Simulation summary

DFT (LDA) run on Pd3Ta (Pmmn), at the lattice parameters of TaNi3 finished: calculated band gap = 0.00 eV
DFT-PBEsol run on RhRuReGe (F-43m) finished: mean atomic volume = 14.1 Å3/atom
DFT-HSE06 run on PtPN (P213) finished: electron band mass = 0.56 m₀
DFT-r2SCAN run on Nb4Ta (I4/mmm) finished: ab-plane electron-phonon resistivity at 300 K = 21.70 uOhm cm, c-axis electron-phonon resistivity at 300 K = 24.09 uOhm cm, electron-phonon interaction constant lambda = 1.426, electron mean free path λ (300 K) = 2.225 nm [expt.: Nb0.8Ta0.2 (alloy, Im-3m): electron–phonon coupling constant = 0.77 (by McMillan's formula, McMillan formula with mu*=0.13)]
DFT-HSE06 run on Bi2CdTe2Se2 (C2) finished: mean atomic volume = 32.0 Å3/atom
optB86b-vdW run on AlLa2SrN (P4/mmm) finished: heat of formation = -0.74 eV atom⁻¹
MACE-MPA-0 (machine-learned potential) run on Zn8Hg (I4/mmm) finished: heat of formation = 0.06 eV atom⁻¹
DFT-HSE06 run on NiCaF6 (R-3), +1.5% strain applied along the [1-100] axis finished: calculated band gap = 4.33 eV
PET-OMat-S (machine-learned potential) run on Sn5C (P3m1) finished: lowest q = 0 optical phonon frequency ν_opt (minus sign if imaginary) = 25.46 1/cm
MACE-MPA-0 (machine-learned potential) run on GaHg2AgTe4 (I-42m) finished: lowest q = 0 optical phonon frequency ν_opt (minus sign if imaginary) = 27.48 1/cm
PET-OMat-S (machine-learned potential) run on ZnLiCsF6 (P312) finished: lowest q = 0 optical phonon frequency ν_opt (minus sign if imaginary) = 48.13 1/cm
GFN1-xTB (tight binding) run on 4H-silicon carbide, +2.4% strain applied along the [11-20] axis finished: strain-induced change in total energy = 6.928 meV atom⁻¹, uniaxial stress (tension positive) = 8.135 GPa
vdW-DF3-opt1 run on Zn2IrSc (I4/mmm) finished: mean density of states in a window of roughly ±0.2 eV centred on EF = 0.346 states/eV per atom, mean Fermi speed = 6.659 10⁵ m/s
DFT-PBEsol run on Y2TeSe (R3m), +0.75% strain applied along the [11-20] axis finished: calculated band gap = 0.00 eV
Stillinger-Weber (force field) run on Hg4CdSSeTe3 (Cm) (remark: without LO-TO splitting) finished: highest phonon wavenumber at q = 0 (without LO–TO splitting) = 341 1/cm
DFT-PBEsol run on marcasite-type FeSe2 (Pnnm), +1% biaxial strain in the (010) plane (remark: without LO-TO splitting) finished: highest phonon wavenumber at q = 0 (without LO–TO splitting) = 316 1/cm